DFT results

With SevenNet-0 (machine-learned potential), we obtain for Y2Co2Ga [Immm] (remark: without LO-TO splitting) a highest zone-center phonon frequency of 183 cm-1. Calculations on Ca₂AuPd [P4/mmm, #123] with optPBE-vdW (remark: without LO-TO splitting) yield a highest zone-center phonon frequency of 199 cm-1. Calculations on Co₂SbAsS₂ [P2₁, #4] (+2% uniaxial deformation along [001]) with r2SCAN (remark: without LO-TO splitting) yield a highest zone-center phonon frequency of 387 cm-1. Calculations on MgMoCl6 [R-3] with PBEsol (remark: without LO-TO splitting) yield a highest zone-center phonon frequency of 345 cm-1. Calculations on SnGe4Si [P3m1] with PET-OMAD-S (machine-learned potential) (remark: without LO-TO splitting) yield a highest zone-center phonon frequency of 370 cm-1. Calculations on TaMo₅ [Cmmm, #65] with PBEsol (remark: without LO-TO splitting) yield a highest zone-center phonon frequency of 271 cm-1. With PET-OMAD-S (machine-learned potential), we obtain for Sc2GaAl2N5 [R3m] (remark: without LO-TO splitting) a highest zone-center phonon frequency of 745 cm-1. Calculations on NiAs-type barium oxide [P6₃/mmc, #194] (-1.2% uniaxial deformation along [11̄00]) with SG4 (remark: without LO-TO splitting) yield a highest zone-center phonon frequency of 426 cm-1. In the lab, unstrained BaO (Fm-3m) shows a highest zone-centre phonon of 146 cm⁻¹ (infrared TO mode). Calculations on V₃Mo₂ [R3̄m, #166] (under 6 GPa pressure) with PBEsol (remark: without LO-TO splitting) yield a highest zone-center phonon frequency of 290 cm-1. With HSE06, we obtain for Rb₂CaMgF₆ [Fm3̄m, #225] (under 1.5 GPa pressure) (remark: without LO-TO splitting) a highest zone-center phonon frequency of 483 cm-1. With PBEsol, we obtain for HfRh [Pmma] (remark: without LO-TO splitting) a highest zone-center phonon frequency of 161 cm-1. With PBEsol, we obtain for PbSn₅Se₆ [C2/m, #12] (remark: without LO-TO splitting) a highest zone-center phonon frequency of 143 cm-1. Calculations on Sc₂Co₃Ga [R3̄m, #166] with r2SCAN (remark: without LO-TO splitting) yield a highest zone-center phonon frequency of 342 cm-1. Calculations on KSnH [Ama2, #40] (biaxial ε∥ = -1%, (001) plane) with PBEsol (remark: without LO-TO splitting) yield a highest zone-center phonon frequency of 1475 cm-1. Calculations on Mo₃Ag₂Cu₃ [Amm2, #38] with PBEsol (remark: without LO-TO splitting) yield a highest zone-center phonon frequency of 253 cm-1. Calculations on K2RbOBr [P4/mmm] with GAM (remark: without LO-TO splitting) yield a highest zone-center phonon frequency of 233 cm-1. Calculations on β-tungsten trioxide [Pbcn, #60] (under 6 GPa pressure) with HSE06 (remark: without LO-TO splitting) yield a highest zone-center phonon frequency of 1121 cm-1. With MACE-MPA-0+D3(BJ) (machine-learned potential), we obtain for MgNbVO₂F₈ [Cm, #8] (+3.6% uniaxial deformation along [100]) (remark: without LO-TO splitting) a highest zone-center phonon frequency of 1059 cm-1. With SevenNet-0 (machine-learned potential), we obtain for Cd6TiO8 [Fm-3m] (remark: without LO-TO splitting) a highest zone-center phonon frequency of 533 cm-1. With LDA, we obtain for CsRbCaI₄ [I4mm, #107] (remark: without LO-TO splitting) a highest zone-center phonon frequency of 221 cm-1. Calculations on ZrCuGe [P6̄2m, #189] with PBEsol (remark: without LO-TO splitting) yield a highest zone-center phonon frequency of 275 cm-1. Calculations on Zr₂Si₃C₄Ge [I4̄m2, #119] with r2SCAN (remark: without LO-TO splitting) yield a highest zone-center phonon frequency of 704 cm-1. Calculations on Nb₃FeRh₂ [P4/mmm, #123] with r2SCAN (remark: doubtful; without LO-TO splitting) yield a highest zone-center phonon frequency of 243 cm-1. Calculations on HfTiInAl [P4mm] with HSEsol (remark: without LO-TO splitting) yield a highest zone-center phonon frequency of 317 cm-1.